Calculated properties

## nickel monogermanide in #166
SevenNet-0 (machine-learned potential) results
average volume per atom: 13.6 Å^3/atom
measured: NiGe (Pnma): volume = 13.40 Å³/atom (diffraction)

## CaHfO<sub>2</sub>F<sub>2</sub> in #160, (11-20) surface plane, 3.7 Å film
DFT-LDA results
average nearest-neighbor distance: 2.035 Å
slab thickness d between the centres of the outermost atoms: 2.646 Å
separation of the closest pair of atoms: 1.927 Å